First-principles data

PBEsol predicts that AlB2-type HfB2 (P6/mmm) has a density of 11.38 g/cm³, a mean distance to the nearest neighbour of 2.036 Å, a lattice constant a of 3.127 Å, a lattice constant c of 3.447 Å and a mean distance from the Hf site to its 12 nearest neighbours of 2.496 Å. In experiments on it, the density is 11.2 g/cm³ (ceramic, bulk density) and a = 3.142, c = 3.476 Å.
r2SCAN gives ZrW3Al2C2 (P3m1) a density of states within about 0.2 eV of the Fermi level of 0.354 states/eV per atom, a shear modulus (Hill average) of 121.0 GPa, a Young's modulus (Hill average) of 302.0 GPa, an elastic constant C11 of 333.7 GPa, an elastic constant C12 of 100.5 GPa and an elastic constant C13 of 149.6 GPa.